Simulation summary

[PBEsol] YAlPAs (R3m) (remark: doubtful: the cell is unstable against strain in DFT): stiffness matrix element C11 = 80.58 GPa, stiffness matrix element C12 = 44.85 GPa, stiffness matrix element C13 = 43.67 GPa, stiffness matrix element C33 = 120.4 GPa, stiffness matrix element C44 = -16.38 GPa
[PET-MAD-S 1.6 (machine-learned potential)] Cu₂PbGeS₄ (#82) (remark: doubtful: the cell is unstable against strain in DFT): stiffness matrix element C11 = 74.05 GPa, stiffness matrix element C12 = 52.25 GPa, stiffness matrix element C13 = 55.73 GPa, stiffness matrix element C33 = 76.83 GPa, stiffness matrix element C44 = -29.10 GPa
[SevenNet-0 (machine-learned potential)] Li₆CdTl₅ (#156): stiffness matrix element C11 = 35.75 GPa, stiffness matrix element C12 = 18.26 GPa, stiffness matrix element C13 = 20.88 GPa, stiffness matrix element C33 = 37.11 GPa, stiffness matrix element C44 = 5.18 GPa
[PET-OMat-S (machine-learned potential)] TiV₂ (#227): stiffness matrix element C11 = 111.8 GPa, stiffness matrix element C12 = 130.5 GPa, stiffness matrix element C44 = -0.14 GPa
[PBEsol] Cu₂Se (cuprous selenide) (#224): stiffness matrix element C11 = 61.42 GPa, stiffness matrix element C12 = 60.48 GPa, stiffness matrix element C44 = -1.20 GPa
[GFN1-xTB (tight binding)] Mo₃AgS₃ (#176): stiffness matrix element C11 = 2.80 GPa, stiffness matrix element C12 = 129.6 GPa, stiffness matrix element C13 = 56.60 GPa, stiffness matrix element C33 = 191.8 GPa, stiffness matrix element C44 = 6.67 GPa
[SevenNet-l3i5 (machine-learned potential)] bcc tin: stiffness matrix element C11 = 41.36 GPa, stiffness matrix element C12 = 48.53 GPa, stiffness matrix element C44 = 6.39 GPa
[PBE] SrZrO3 (R3m) (remark: doubtful: the cell is unstable against strain in DFT): stiffness matrix element C11 = 233.3 GPa, stiffness matrix element C12 = 110.8 GPa, stiffness matrix element C13 = 91.09 GPa, stiffness matrix element C33 = 203.8 GPa, stiffness matrix element C44 = -937.6 GPa
[PET-MAD-S 1.6+D3(BJ) (machine-learned potential)] ordered In₀.₅Ga₀.₅S (#160), on the lattice of InGaSe2: stiffness matrix element C11 = 62.57 GPa, stiffness matrix element C12 = 13.36 GPa, stiffness matrix element C13 = -0.10 GPa, stiffness matrix element C33 = -0.27 GPa, stiffness matrix element C44 = 4.69 GPa
[SevenNet-l3i5 (machine-learned potential)] KTl₂AsO₄ (#121) (remark: doubtful: the cell is unstable against strain in DFT): stiffness matrix element C11 = 61.87 GPa, stiffness matrix element C12 = 32.40 GPa, stiffness matrix element C13 = 19.13 GPa, stiffness matrix element C33 = 45.72 GPa, stiffness matrix element C44 = 0.14 GPa
[PBE] Ni (nickel): stiffness matrix element C11 = 278.1 GPa, stiffness matrix element C12 = 157.7 GPa, stiffness matrix element C44 = 130.9 GPa, isotropic Poisson ratio (VRH) = 0.291, isotropic aggregate V_P = 6.023 km/s, polycrystalline transverse sound velocity = 3.268 km/s; vs measured: C11 = 246.5 GPa (single crystal, 293 K, adiabatic), C12 = 151 GPa, C44 = 118.5 GPa (single crystal, 298 K, demagnetised), Poisson's ratio = 0.31 (293 K), longitudinal speed of sound = 5.8 km/s (isotropic material), transverse speed of sound = 3 km/s (polycrystal, 295 K)
[PET-OMat-S (machine-learned potential)] Co₂Cu₂InTl (#187): stiffness matrix element C11 = 6.83 GPa, stiffness matrix element C12 = 277.0 GPa, stiffness matrix element C13 = 44.48 GPa, stiffness matrix element C33 = 221.7 GPa, stiffness matrix element C44 = 19.01 GPa
[PET-OMAD-S (machine-learned potential)] Lu₃ZrTe₄ (#221): stiffness matrix element C11 = 146.1 GPa, stiffness matrix element C12 = 12.90 GPa, stiffness matrix element C44 = -15.62 GPa
[SevenNet-0+D3(BJ) (machine-learned potential)] K₂CaH₂I₂ (#123): stiffness matrix element C11 = 33.23 GPa, stiffness matrix element C12 = 14.93 GPa, stiffness matrix element C13 = 1.58 GPa, stiffness matrix element C33 = 25.92 GPa, stiffness matrix element C44 = -2.49 GPa
[PET-MAD-S 1.6 (machine-learned potential)] ordered LaAg₂Al₀.₅Ga₀.₅ (#166): stiffness matrix element C11 = 61.84 GPa, stiffness matrix element C12 = 75.27 GPa, stiffness matrix element C13 = 60.28 GPa, stiffness matrix element C33 = 100.1 GPa, stiffness matrix element C44 = 4.74 GPa
[PET-MAD-S 1.6 (machine-learned potential)] TaSiGe₂ (#160): stiffness matrix element C11 = 80.47 GPa, stiffness matrix element C12 = 45.01 GPa, stiffness matrix element C13 = 73.22 GPa, stiffness matrix element C33 = 152.0 GPa, stiffness matrix element C44 = -6.67 GPa
[PET-MAD-S 1.6 (machine-learned potential)] InYAl₄N₆ (#156): stiffness matrix element C11 = 288.9 GPa, stiffness matrix element C12 = 105.7 GPa, stiffness matrix element C13 = 106.3 GPa, stiffness matrix element C33 = 330.6 GPa, stiffness matrix element C44 = -16.56 GPa
[PBEsol] ordered Sc₀.₅Ga₀.₅N (#166), on the lattice of ScInN2: stiffness matrix element C11 = 258.7 GPa, stiffness matrix element C12 = 64.06 GPa, stiffness matrix element C13 = 10.07 GPa, stiffness matrix element C33 = 294.6 GPa, stiffness matrix element C44 = 21.57 GPa
[SevenNet-l3i5+D3(BJ) (machine-learned potential)] Cs₂YAsSe (#187): stiffness matrix element C11 = 39.07 GPa, stiffness matrix element C12 = 38.99 GPa, stiffness matrix element C13 = 4.81 GPa, stiffness matrix element C33 = 12.90 GPa, stiffness matrix element C44 = 2.26 GPa
[PET-OMat-S (machine-learned potential)] YAlP₂ (#156): stiffness matrix element C11 = 81.59 GPa, stiffness matrix element C12 = 40.20 GPa, stiffness matrix element C13 = 48.90 GPa, stiffness matrix element C33 = 106.0 GPa, stiffness matrix element C44 = -5.93 GPa
[PET-OMat-S (machine-learned potential)] Fe2CoPt (R3m): stiffness matrix element C11 = 268.8 GPa, stiffness matrix element C12 = 136.5 GPa, stiffness matrix element C13 = 138.1 GPa, stiffness matrix element C33 = 283.2 GPa, stiffness matrix element C44 = -35.58 GPa
[SevenNet-l3i5 (machine-learned potential)] InBN2 (P3m1): stiffness matrix element C11 = 87.58 GPa, stiffness matrix element C12 = 326.1 GPa, stiffness matrix element C13 = 123.8 GPa, stiffness matrix element C33 = 491.1 GPa, stiffness matrix element C44 = 50.55 GPa
[PET-OMat-S (machine-learned potential)] Mg₄Bi₂Se (#123) (remark: doubtful: the cell is unstable against strain in DFT): stiffness matrix element C11 = 63.93 GPa, stiffness matrix element C12 = 7.68 GPa, stiffness matrix element C13 = 9.98 GPa, stiffness matrix element C33 = 83.69 GPa, stiffness matrix element C44 = 17.56 GPa
[PET-OMat-S (machine-learned potential)] FeCu (#123): stiffness matrix element C11 = 272.2 GPa, stiffness matrix element C12 = 60.27 GPa, stiffness matrix element C13 = 119.7 GPa, stiffness matrix element C33 = 226.5 GPa, stiffness matrix element C44 = 52.32 GPa